Within GGA-PBE, NbVCN (P3m1) is found to have a near-Fermi-level density of states (DOS, window half-width ≈ 0.2 eV) of 0.684 states/eV per atom and a mean carrier speed at the Fermi energy of 2.743 10⁵ m/s.
Within GGA-PBE, AuCu3-type In3Sc (Pm-3m, no. 221) (keeping the YIn3 lattice) is found to have a near-Fermi-level density of states (DOS, window half-width ≈ 0.2 eV) of 0.511 states/eV per atom and a mean carrier speed at the Fermi energy of 6.466 10⁵ m/s.
Within GGA-PBEsol, AlB2-type LuB2 (P6/mmm, no. 191) is found to have a near-Fermi-level density of states (DOS, window half-width ≈ 0.2 eV) of 0.288 states/eV per atom, a mean carrier speed at the Fermi energy of 6.907 10⁵ m/s, a G_VRH of 185.8 GPa, an aggregate Young's modulus Y (VRH) of 419.0 GPa, an elastic stiffness constant C11 of 453.1 GPa and an elastic stiffness constant C12 of 46.76 GPa.
Measurements on Ir (Fm-3m) find a product of resistivity and mean free path of 3.8 10⁻¹⁶ Ω m² (film, 295 K, by Fuchs' model, Fuchs-Sondheimer fit of resistivity against thickness). Ir (5 GPa) was studied in GGA-PBE, where its near-Fermi-level density of states (DOS, window half-width ≈ 0.2 eV) equals 0.937 states/eV per atom, its mean carrier speed at the Fermi energy equals 7.730 10⁵ m/s, its orientationally averaged unscreened plasma frequency equals 10.51 eV and its orientationally averaged ρλ figure of merit equals 3.716 10⁻¹⁶ Ω m².